Compound	Symmetry	System	Theory	Remark	Calculated electronic band gap [eV]	experiment
Cs2KRbCa4Sb4	I4mm	under uniaxial strain of -0.5% in the [100] direction	vdW-DF-cx	-	1.6	-
CdSb-type ZnAs	-	under uniaxial strain of -2.4% in the [010] direction, other dimensions fixed	DFT-HSE06	-	1.0	unstrained ZnAs (Pbca): band gap = 0.9 eV (diffuse reflectance)
antiperovskite Sr3SnO	Pm-3m	-	r²SCAN50+SOC	-	1.8	-
TiV3C2P2	P3m1	-	DFT-HSE06	-	0.0	-
Fr3ScF6	I4/m	-	DFT-HSE06	-	7.7	-
Sr2OTe	P4/nmm	-	DFT (LDA)	-	1.8	-
LaLuCu2O2Se2	P4mm	(100) plane strained biaxially by -1%	DFT-HSE06	-	2.1	-
Rb2OsO2F4	C2/m	shear strain of +2.25% between the [010] and [100] directions	HISS	-	4.2	-
In2Ga2N3As	Pmm2	-	AM05	-	0.0	-
GaSb	-	at a pressure of 3 GPa	DFT-HSE06	-	1.2	GaSb (zinc blende, F-43m) at ambient pressure: band gap = 0.72 eV (300 K, optical absorption)
CoIr3Sb4Te4	R3	(0001) plane strained biaxially by +1.2%	DFT-PBEsol	-	0.5	-
HgCN2	P21/c	(010) plane strained biaxially by +1.5%	DFT-HSE06	-	3.3	-
TaAlPt3	Cmcm	-	OFR2	-	0.0	-
TiNbVBi	I4/mmm	-	DFT-PBEsol	-	0.0	-
AgTlTe	P-6m2	-	WC	-	0.0	-
Sc2S3	C2/c	-	DFT (LDA)	-	0.6	Sc2S3 (Fddd): band gap = 2.8 eV
TiGe2O6	P-31m	-	r²SCANh	-	3.5	-
W2Rh	Fd-3m	-	HISS	-	0.0	-
Ba2SeH2	P-3m1	at a pressure of 2 GPa	DFT-HSE06	-	2.9	-
CsKAg2O4	C2	-	WC	-	1.3	-
Mo2Ru	P-3m1	-	r²SCAN-L	-	0.0	-
GaAlN2	I-42d	-2.25% biaxial (001) strain at constant perpendicular cell length	DFT-HSE06	-	4.7	-
BaAu2B2	I4/mmm	on the lattice of BaRh2B2	vdW-DF-cx	-	0.0	-
TaNbW2BC	P1	-	vdW-DF-cx	-	0.0	-
Ti2SiO	R3m	-	HSE12	-	0.0	-
BaSrLaRuO6	R3	under uniaxial strain of -1.5% in the [11-20] direction	SCAN0	not the ground state	3.6	-
Ga4AlN4As	I-4m2	-	HISS+SOC	-	0.0	-
BaSrMgMoO6	F-43m	-	DFT-HSE06	-	3.4	-
HfZn3	Pm-3m	-	r²SCAN+SOC	-	0.0	-
SrAu2O4	I41/a	in the BaAu2O4 lattice	PBEsol+D3	-	1.4	-
Al2PAs	R3m	-	DFT-HSE06	-	2.1	-
LaCuOS	P4/nmm	at a pressure of 5 GPa	DFT-HSE06	-	2.8	LaCuOS (tetragonal, P4/nmm) at ambient pressure: band gap = 3.14 eV (direct)